Computed values

Within a Pourbaix diagram (r2SCAN+rVV10, with tabulated energies of ions and oxides), bismuthinite (Bi₂S₃) is found to have a peak proportion of atoms other than oxygen and hydrogen passing into solution or the gas phase in the −0.7 to 0.7 V window at pH 1 of 100 %, a V(O-containing solid products)/V(parent) at maximum ΔG_pbx over −0.7 to 0.7 V, pH 1 of 0.0 and a max. ΔG_pbx (pH 1, −0.7 to 0.7 V) of 1.81 eV per atom. Within a Pourbaix diagram (r2SCAN+D4, with tabulated energies of ions and oxides), TaSbO3 (space group I-4) is found to have a peak proportion of atoms other than oxygen and hydrogen passing into solution or the gas phase in the −0.7 to 0.7 V window at pH 1 of 50 %, a V(O-containing solid products)/V(parent) at maximum ΔG_pbx over −0.7 to 0.7 V, pH 1 of 0.0 and a max. ΔG_pbx (pH 1, −0.7 to 0.7 V) of 0.58 eV per atom.